How well do first-principles methods describe C6H24Ba2N2NiO24 (P-1)?

Volume: lab: 9.90 Å³/atom (294 K, diffraction) | calculated: r2SCAN+U+rVV10 9.36 Å³/atom